Calculated properties

| crystal | space group | experimental value | method | volume [Å³ per atom] |
|---|---|---|---|---|
| monoclinic ordered In0.5Al0.5As0.25P0.5Sb0.25 | Pm | - | r2SCAN | 25.7 |
| monoclinic NbTiC2 | P2/m | - | PBEsol | 10.5 |
| orthorhombic germanium(II) selenide | - | volume = 22.91 Å³/atom (diffraction) | rev-vdW-DF2 | 23.6 |
| orthorhombic Ag2KPS4 | I222 | Ag2KPS4 (I-42m): volume = 22.56 Å³/atom (diffraction) | PBE | 23.4 |
| fcc platinum | - | volume = 15.08 Å³/atom (diffraction) | RPBE | 15.9 |
| GeSn2SiO8 | Imm2 | - | MACE-MPA-0 (machine-learned potential) | 10.7 |
| rhombohedral PtRh | R-3m | - | PET-MAD-S 1.6 (machine-learned potential) | 14.6 |
| orthorhombic Ti2HfSrBa2O9 | Cmmm | - | r2SCAN | 13.1 |
| orthorhombic Cd2BeTe3 | Imm2 | - | PET-OMAD-S (machine-learned potential) | 29.6 |
| triclinic ordered Sc0.25In0.25Ga0.5N | P1 | - | PET-MAD-S 1.6 (machine-learned potential) | 13.1 |
| tetragonal ordered Hf0.5Zr0.5SiS | P4mm | - | PBE | 17.0 |
| trigonal ordered Al0.5Ga0.5I3O9 | P3 | - | SevenNet-l3i5 (machine-learned potential) | 15.1 |
| PbSrHf2O6 | P4/mmm | - | r2SCAN | 13.9 |
| Cd2Zn2Te3Se | Fmm2 | - | MACE-MPA-0+D3(BJ) (machine-learned potential) | 30.1 |
| Ta2NbVO10 | Pm | - | MACE-MPA-0 (machine-learned potential) | 17.4 |
| cubic Ni4HfY | F-43m | - | vdW-DF-C09 | 13.9 |
| monoclinic GaSc2Y3N6 | P2/m | - | MACE-MPA-0+D3(BJ) (machine-learned potential) | 12.9 |
| rhombohedral Ti2Ni3MnO8 | R-3m | - | PBEsol | 10.3 |
| rhombohedral ordered Ga1.5Al0.5O3 | R3 | - | MACE-MPA-0 (machine-learned potential) | 9.6 |
| BaPd2As2 | P4/mmm | - | r2SCAN | 22.3 |
| hexagonal ordered In0.5Ga0.5Sn2P | P-6m2 | - | PBEsol | 23.4 |
| tetragonal ordered Sn0.25Si0.25Ge0.5 | I-42d | - | PBE | 25.6 |
| Co2Ir7Ag2Cu | Pm | - | SevenNet-l3i5 (machine-learned potential) | 14.1 |
| trigonal Ti3GaBe2 | P-3m1 | - | r2SCAN | 13.7 |